Calculated properties

At the mTASK level, PtF2 (space group P42/mnm) (remark: doubtful: a missing or small moment may come from starting with too little spin, or none) shows a computed VBM–CBM gap of 0.00 eV. At the evGW0@PBEsol level, AuCsS2O8 (space group P-1) shows a computed VBM–CBM gap of 5.08 eV. At the AM05 level, Al2B6N5P3 (space group P3m1) (-1% uniaxial strain parallel to [1-100]) (remark: doubtful: the gap is so narrow that the bands may be crossed or inverted) shows a computed VBM–CBM gap of 0.03 eV. According to PBEsol, In3Ir4Fe (space group P4/mmm) (biaxially strained by +2.4% in the (001) plane) has a computed VBM–CBM gap of 0.00 eV. According to HSE06, Ni2AuZn (space group P4/mmm) (at 5 GPa) (remark: doubtful: the cell isn't fully relaxed) has a computed VBM–CBM gap of 0.00 eV. According to HISS, AlNi4Y2Ge3 (space group P-4m2) has a computed VBM–CBM gap of 0.00 eV. At the v2-sregTM level, AgLaAsF (space group P4/nmm) (remark: doubtful: the gap is so narrow that the bands may be crossed or inverted) shows a computed VBM–CBM gap of 0.07 eV. According to LDA, Sn2MoS6 (space group P-31m) has a computed VBM–CBM gap of 0.00 eV. At the r²SCAN level, AlAuSiSe4 (space group I-4) shows a computed VBM–CBM gap of 1.66 eV. At the WC level, In2Au (space group Fm-3m) (uniaxial [111] strain of +1.5%, laterally clamped) shows a computed VBM–CBM gap of 0.00 eV. Experimentally, unstrained In2Au (Fm-3m) has a band gap of 0 eV (a metal, no gap). At the MS-B86bl level, VCsCl6 (space group F-43m) shows a computed VBM–CBM gap of 1.35 eV. According to r2SCAN+SOC, Hf2ZrS (space group Cmcm) has a computed VBM–CBM gap of 0.00 eV.